compound  symmetry  case  theory  result  experiment
Ag  Fm-3m  at 2.5 GPa  vdW-DF  density of states N(E) averaged over approximately E_F ± 0.2 eV 0.274 states/eV per atom; average band velocity magnitude at E_F 14.19 10⁵ m/s; direction-averaged ω_p 9.027 eV; orientation-averaged ρλ product 8.855 10⁻¹⁶ Ω m²  Ag (Fm-3m) at ambient pressure: plasma energy 9.01 eV (Drude fit by eye to infrared optical constants)
Al4 Bi2 O9  No. 55  -  GGA-PBEsol  direction-averaged hole mass m_h (harmonic mean) 1.904 m_0  -